Calculated properties

Crystal  Symmetry  Case  Functional  Remark  Result  experiment
CrPF  P-6m2  on the lattice of WPF  r2SCAN+rVV10  -  magnetic moment per atom 0.8 μ_B/atom  -
Ti2CSn MAX phase  P63/mmc  +0.8% biaxial strain in the (0001) plane  PBEsol  -  wavenumber of the lowest-lying optical phonon at the Brillouin zone centre (negative if imaginary) 70.46 cm^-1  -
rock-salt scandium mononitride  -  -3% biaxial strain in the (001) plane  PET-OMat-S (machine-learned potential)  -  wavenumber of the lowest-lying optical phonon at the Brillouin zone centre (negative if imaginary) 180.8 cm^-1  -
InAlCuO<sub>4</sub>  R3m  -  PBE  -  electronic density of states near the Fermi level (within about 0.2 eV) 0.395 states/eV per atom; spin polarization near the Fermi level -84.42 %; largest local magnetic moment (spin contribution) 0.615 μ_B  -
AuMnSn  F-43m  -  PBE  without LO-TO splitting  highest-frequency Γ mode without LO–TO splitting 151 cm^-1  -
HfSi2C2Sn  P3m1  -  MACE-MPA-0 (machine-learned potential)  without LO-TO splitting  highest-frequency Γ mode without LO–TO splitting 742 cm^-1  -
Ca<sub>2</sub>TiRuO<sub>6</sub>  P4/mmm  -  PET-OMat-S (machine-learned potential)  -  wavenumber of the lowest-lying optical phonon at the Brillouin zone centre (negative if imaginary) -189.3 cm^-1  -
ScInO<sub>3</sub>  R32  -  PW91  -  m<sub>e</sub>* 0.36 m₀  -
hexagonal Laves phase YOs<sub>2</sub>  -  -  LDA  -  mean atomic volume 17 Å³/atom  -
TaW  Cmmm  on the lattice of HfW  PBE  -  bulk elastic modulus 178 GPa  -
GeSi<sub>2</sub>N<sub>4</sub>  Cc  -1% uniaxial strain along [001]  GFN1-xTB (tight binding)  -  mean atomic volume 11 Å³/atom  -
infinite-layer CaFeO<sub>2</sub>  P4/mmm  -  PBEsol  -  isotropic aggregate V<sub>P</sub> 7.164 km/s; S-wave velocity of the polycrystalline material 4.244 km/s; θ<sub>D</sub>^el 623.2 K  -
Sr<sub>2</sub>RuFeO<sub>6</sub>  P4/mmm  -  HSEsol  -  magnetic moment per atom 0.7 μ_B/atom  -
AlVO<sub>3</sub>  Pm-3m  -  PBEsol  -  C<sub>44</sub> 93.33 GPa; largest local magnetic moment (spin contribution) 2.124 μ_B; isotropic Poisson ratio (VRH) 0.271; isotropic aggregate V<sub>P</sub> 8.896 km/s; S-wave velocity of the polycrystalline material 4.990 km/s; θ<sub>D</sub>^el 788.1 K  -
DyVCr11  Imm2  -  PBE  -  length of lattice vector a 4.757 Å; length of lattice vector b 8.688 Å; c-axis length 8.329 Å  -
CaF2  Fm-3m  -  LDA  -  bulk elastic modulus 102 GPa  bulk modulus = 82.71 GPa (single crystal)
rock-salt InN  Fm-3m  +1.6% uniaxial strain along [001]  PBEsol  without LO-TO splitting  highest-frequency Γ mode without LO–TO splitting 290 cm^-1  InN (F-43m): highest zone-centre phonon = 457 cm⁻¹ (film, Raman scattering)
K2Ca2AsBi  P4mm  -  PBEsol  without LO-TO splitting  highest-frequency Γ mode without LO–TO splitting 208 cm^-1  -
ordered Mo<sub>0.5</sub>W<sub>0.5</sub>Co<sub>3</sub>  P-6m2  -  PET-OMat-S (machine-learned potential)  -  mean atomic volume 11 Å³/atom  -
ordered CdSe<sub>0.5</sub>Te<sub>0.5</sub>  R3m  -  LDA  -  ΔH<sub>f</sub> -0.4 eV per atom  -
SiO<sub>2</sub> (silicon dioxide)  P2<sub>1</sub>3  -  LDA  -  ΔH<sub>f</sub> -3.0 eV per atom  SiO2 (alpha quartz, P3121): formation enthalpy = -910.7 kJ/mol (single crystal, 298.15 K)
Cs<sub>2</sub>KCoO<sub>3</sub>  P2<sub>1</sub>/c  -  PBE+U  -  calculated E<sub>g</sub> sampled on the k-grid (possibly larger than the full-zone gap, set to 0 when less than 0.1 eV) 1.86 eV  -
PbZrO<sub>2</sub>Se  P4/mmm  at 12 GPa  PET-OMat-S (machine-learned potential)  -  mean atomic volume 17 Å³/atom  -
Hf3Nb2N5  R-3m  -  WC  -  calculated bandgap 0.0 eV  -
HgZnAsI  P3m1  on the lattice of CdZnAsI  PBE+D3(BJ)  without LO-TO splitting  highest-frequency Γ mode without LO–TO splitting 235 cm^-1  -
CaCN<sub>2</sub> (calcium carbodiimide)  R-3m  +2.4% uniaxial strain along [11-20]  SCAN  -  hole effective mass (harmonic mean over directions) 0.880 m₀; ΔE vs. the undeformed cell 1.936 meV/atom; axial stress under uniaxial loading (tensile positive) 1.811 GPa  -
ordered W<sub>0.5</sub>Mo<sub>0.5</sub>Se<sub>2</sub>  P-6m2  -  WC  -  calculated minimum vertical band gap 1.289 eV  W0.5Mo0.5Se2 (alloy, P63/mmc): smallest direct gap = 1.56 eV (optical absorption at room temperature)
KLaTi<sub>2</sub>O<sub>6</sub>  Pmm2  -1.2% uniaxial strain along [001]  PBE  -  largest Ti–ligand distance in the first coordination shell 2.100 Å; average strain perpendicular to the loading direction 0.232 %  -
SiMoN2  P3m1  -  RPBE+SOC  -  electronic density of states near the Fermi level (within about 0.2 eV) 0.114 states/eV per atom  -
PbSnI<sub>6</sub>  -  nanosheet, +1.2% biaxial strain in its plane  GLLB-SC  -  hole effective mass (harmonic mean over directions) 1.486 m₀  -
ordered PbZr<sub>0.5</sub>Ti<sub>0.5</sub>O<sub>3</sub>  Pmm2  +1.2% biaxial strain in the (001) plane  PBE  -  ΔE vs. the undeformed cell 1.353 meV/atom; average in-plane normal stress (+ tensile, − compressive) 1.363 GPa  -
Co3Ni3Cu2  Pmm2  -1% biaxial strain in the (100) plane  PBEsol  -  calculated bandgap 0.0 eV  -